## double perovskite Ba2MgWO6, at the r2SCAN geometry
PBEsol with ACBN0's U's results
theoretical E_gap: 3.8 eV

## zincblende HgSe [F-43m]
revPBE+D3 results
theoretical E_gap: 0.0 eV
measured: band gap = 0.0 eV (zero-gap material)

## cubic Ag2WO4
r2SCAN0 results
theoretical E_gap: 4.4 eV
measured: band gap = 3.21 eV (powder, diffuse reflectance)

## Tl4Ta2S11 [P-1], on the r2SCAN+rVV10 structure
HSE06 results
theoretical E_gap: 2.1 eV

## CsCu2I3 [Cmcm]
r2SCAN+D3 results
theoretical E_gap: 2.4 eV

## wurtz-stannite AgCd2GaS4, at the r2SCAN geometry
r2SCANh results
theoretical E_gap: 2.2 eV
measured: optical gap = 2.15 eV (orthorhombic, 300 K)

## Na3VB6O13 [P2_12_12_1]
PBE0 results
remark: it relaxed far from the starting structure
theoretical E_gap: 6.2 eV

## Na6Si3OS8 [P21/c]
r2SCAN0 results
theoretical E_gap: 5.7 eV
measured: Na6Si3OS8 (monoclinic): band gap = 3.57 eV

## Ba2SmInTe5 [Cmc2_1]
PBEsol results
remark: 4f levels left out
theoretical E_gap: 0.6 eV

## Bi3O4Cl [C2/c]
LDA results
theoretical E_gap: 0.7 eV
measured: optical gap = 2.79 eV (at an unstated temperature, on a powder)

## YCd4O(BO3)3 [Cm]
PBE0 results
theoretical E_gap: 4.5 eV

## alpha-Cr
OFR2 results
theoretical E_gap: 0.0 eV
measured: band gap = 0 eV (bcc, a metal, no gap)